Calculated properties

CaTa4O11 in P6_322 | r2SCAN0 | calculated band gap: 6.28 eV [experiment: band gap = 4.4 eV (powder)]
honeycomb sodium iridate | LAK | calculated lowest direct bandgap: 0.12 eV [experiment: band gap = 0.42 eV (Mott gap, approximate)]
OsO4 in C2/c | DFT-HSE06 | heat of formation: -0.80 eV/atom [experiment: formation enthalpy = -388 kJ/mol]
filled skutterudite EuOs4Sb12 | B3LYP | a: 9.480 Å [experiment: a = 9.319 Å (X-ray diffraction)]